ZrTiO4 (P2/c) was studied in HSE, where its theoretical least direct gap equals 5.08 eV and its theoretical band gap with spin-orbit coupling equals 4.74 eV. When ZrTiO4 (alloy, Pbcn) is measured, the band gap is 3.65 eV (diffuse reflectance at room temperature).

Within HSE, InMnCdCl5 (C2/c) is found to have a theoretical least direct gap of 3.85 eV.

Tl3O2H (C2/m) was studied in r2SCAN+rVV10, where its theoretical least direct gap equals 1.11 eV and its theoretical band gap with spin-orbit coupling equals 0.86 eV.

NaMnBr3 (R-3) was studied in HSE, where its theoretical least direct gap equals 4.76 eV.

CuZnPdF6 (C2/c) was studied in r2SCAN+U, where its theoretical least direct gap equals 1.86 eV.

VCo4NiS8 (R3m) was studied in r²SCAN, where its theoretical least direct gap equals 0.44 eV.

RhZnLiF6 (P42nm) was studied in r²SCAN, where its theoretical least direct gap equals 2.45 eV.

Within r²SCAN, Rb2AuGaH6 (Cm) is found to have a theoretical least direct gap of 4.32 eV and a theoretical band gap with spin-orbit coupling of 4.09 eV.

BiMnO5P (P21/c) was studied in HSE, where its theoretical least direct gap equals 4.14 eV and its theoretical band gap with spin-orbit coupling equals 3.61 eV.

Cs3K(NO3)2 (P-3m1) was studied in r²SCAN, where its theoretical least direct gap equals 1.82 eV.

Within r2SCAN+U, PuCrGa2O8 (Cmmm) is found to have a theoretical least direct gap of 0.59 eV and a theoretical band gap with spin-orbit coupling of 0.25 eV.

Within r2SCAN+U, RbNa2NpI6 (R3) is found to have a theoretical least direct gap of 2.71 eV and a theoretical band gap with spin-orbit coupling of 2.65 eV.

Within HSE, C8H24N4O20P4 (P-1) is found to have a theoretical least direct gap of 7.03 eV and a theoretical band gap with spin-orbit coupling of 7.01 eV.

Within HSE, SbAsTe3 (Pnma) is found to have a theoretical least direct gap of 0.83 eV, a theoretical band gap with spin-orbit coupling of 0.57 eV and a theoretical least direct gap with spin-orbit coupling of 0.63 eV.

PaBiSrO2 (I4mm) was studied in HSE, where its theoretical least direct gap equals 0.54 eV, its theoretical band gap with spin-orbit coupling equals 0.17 eV and its theoretical least direct gap with spin-orbit coupling equals 0.21 eV.

Gd4O4(BO3)Cl (P21/c) was studied in r²SCAN, where its theoretical least direct gap equals 4.52 eV.

Within HSE, Cs2PbS2O8 (R-3m) is found to have a theoretical least direct gap of 5.98 eV, a theoretical band gap with spin-orbit coupling of 5.02 eV and a theoretical least direct gap with spin-orbit coupling of 5.27 eV.

Within HSE, UHgBr6 (P-1) is found to have a theoretical least direct gap of 2.87 eV.

EuB4O7 (Pmn21) was studied in HSE, where its theoretical least direct gap equals 4.83 eV.

TlCu2Se2O6 (P-1) was studied in HSE, where its theoretical least direct gap equals 0.44 eV.

Within HSE, Ta2TeO8 (C2/m) is found to have a theoretical least direct gap of 4.50 eV, a theoretical band gap with spin-orbit coupling of 4.43 eV and a theoretical least direct gap with spin-orbit coupling of 4.50 eV.

hohmannite (Fe2O(SO4)2·8H2O) (P-1) was studied in HSE, where its theoretical least direct gap equals 4.12 eV.

AlCa2SbO6 (P21/c) was studied in HSE, where its theoretical least direct gap equals 5.24 eV, its theoretical band gap with spin-orbit coupling equals 5.15 eV and its theoretical least direct gap with spin-orbit coupling equals 5.25 eV.

Within HSE, MnAc2O2Se2 (P-4m2) is found to have a theoretical least direct gap of 3.17 eV and a theoretical band gap with spin-orbit coupling of 3.07 eV.

Within HSE, N2H8ReF6 (P-3m1) is found to have a theoretical least direct gap of 4.18 eV.

Cu3Er2KSe5 (Cmcm) was studied in HSE (remark: 4f levels left out), where its theoretical least direct gap equals 2.15 eV.

Within r2SCAN+U, CrCa2AsO6 (P21/m) is found to have a theoretical least direct gap of 1.91 eV.

Within r2SCAN+U, MoGa2MnO8 (Cmmm) is found to have a theoretical least direct gap of 1.02 eV.

MgAl(HPO4)(PO4)·2H2O (P21) was studied in HSE, where its theoretical least direct gap equals 7.28 eV and its theoretical band gap with spin-orbit coupling equals 7.20 eV.

Within HSE, DyGdH2I4 (P-6m2) (remark: 4f levels left out) is found to have a theoretical least direct gap of 3.84 eV.

Within r2SCAN+rVV10, Cs7TaP4 (Pmn21) is found to have a theoretical least direct gap of 1.29 eV and a theoretical band gap with spin-orbit coupling of 1.20 eV.

Within HSE, ZnSr2TeS5 (Cmc21) is found to have a theoretical least direct gap of 1.47 eV, a theoretical band gap with spin-orbit coupling of 0.98 eV and a theoretical least direct gap with spin-orbit coupling of 1.41 eV.